First-principles data

Q: What does HSE06 give for Zr4Sn2CN (space group P-3m1)?
A: The electronic DOS in a window of about ±0.4 eV centered on the Fermi energy is 0.331 states/eV per atom.

Q: What does mBEEF give for a neutral Cu vacancy (site 2 of 2) in Cu6ZnGa (space group P-6m2) (24-atom cell, from the pure elements) (remark: doubtful: it includes the strain energy of another functional's geometry)?
A: The formation enthalpy is 0.78 eV.

Q: What does PBEsol give for the Ta2NbAsP2(010) surface (space group Amm2) (film thickness 19.9 Å)?
A: The electron work function is 4.25 eV.

Q: What does HSE06 give for the Mg4Rh5Ge(110) surface (space group P4/mmm) (film thickness 8.6 Å)?
A: The theoretical band-gap energy is 0.00 eV.

Q: What does HSE06 give for a neutral Al-on-Pt antisite in Co2PtNiAl4 (space group R-3m) (32-atom host supercell)?
A: The electronic DOS in a window of about ±0.4 eV centered on the Fermi energy is 0.154 states/eV per atom, the near-E_F spin polarization is 14.50 % and the largest local spin magnetic moment μ_spin is 1.577 μ_B.

Task: estimate the r²SCAN result for Ga substituting for In (site 3 of 3) in ScIn3Al4N8 (space group P3m1) (1 in 9).
Answer: substitution energy E_sub -1.59 eV

Task: estimate the HSE06+D3(BJ) result for Se on the S site in 1T-NbS2 (space group P-3m1) (12.5% Se substitution).
Answer: electronic DOS in a window of about ±0.4 eV centered on the Fermi energy 0.397 states/eV per atom

Task: estimate the r2SCAN+rVV10+SOC result for Au4Cu4Ge (space group I4/mmm).
Answer: electronic DOS in a window of about ±0.4 eV centered on the Fermi energy 0.300 states/eV per atom

Q: What does r²SCAN give for CoSnF6 (space group R-3)?
A: The a-axis lattice constant is 5.171 angstrom and the lattice constant c is 13.82 angstrom.
As measured, it has a = 5.211, c = 13.933 Å.

Q: What does r²SCAN give for Zr3SiGe2 (space group C2/c)?
A: The theoretical density is 6.741 g/cc, the average nearest-neighbor distance is 2.636 angstrom, the a-axis lattice constant is 8.543 angstrom, the unit-cell edge length b is 10.07 angstrom, the lattice constant c is 5.402 angstrom and the ∠(a, c) of the conventional cell is 108.6 degrees.

Q: What does HISS give for a (110)-oriented film of EuIn4 (thickness ≈ 9 Å, Tl substituted for the outermost In)?
A: The electron work function is 3.63 eV.

Task: estimate the PBEsol result for Ru on the Ir site (site 1 of 2) in Sc2Ir3Rh3B4 (space group P2/m) (site fraction 1/6).
Answer: substitution energy E_sub 0.09 eV

Task: estimate the PBEsol result for the YZn2Sn2(001) surface (space group Cmcm) (film thickness 4.3 Å).
Answer: average nearest-neighbor distance 2.716 angstrom, extent of the slab's atomic coordinates along the surface normal 3.005 angstrom and minimum interatomic distance 2.464 angstrom

Task: estimate the r²SCAN result for Hf2Ag5Au3 (space group Amm2).
Answer: average volume per atom 18.2 A^3/atom

Task: estimate the MACE-MPA-0 (machine-learned potential) result for CrMn2C (space group Cmcm) (remark: without LO-TO splitting).
Answer: highest optical phonon frequency at Γ 547 cm⁻¹

Q: What does vdW-DF2 give for a 2D form of MgS2C2O6F6 (space group R-3) (2L)?
A: The conduction band minimum below the vacuum level is 1.09 eV.